At the r2SCAN level, a neutral Cl-site vacancy (next to 5 Li) in Li5CrCl8 (Cmmm, #65) (28-atom simulation cell) shows a theoretical largest eigenvalue gap in the neighborhood of the Fermi level of 2.006 eV and a theoretical E_gap (HOMO-LUMO) of 0.000 eV.

When GaSe (R3m) is measured, the band gap is 2.0 eV. According to AK13, gamma-GaSe (R3m, #160) has a theoretical largest eigenvalue gap in the neighborhood of the Fermi level of 2.166 eV and a theoretical E_gap (HOMO-LUMO) of 2.166 eV.

According to r²SCAN50, Ga6Al9As2P10Sb3 (C2, #5) (middle impurity pair) has a theoretical largest eigenvalue gap in the neighborhood of the Fermi level of 3.425 eV and a theoretical E_gap (HOMO-LUMO) of 3.425 eV.

At the r2SCAN level, Ag3PSe4 (Pmn21, #31) shows a theoretical largest eigenvalue gap in the neighborhood of the Fermi level of 0.783 eV and a theoretical E_gap (HOMO-LUMO) of 0.783 eV.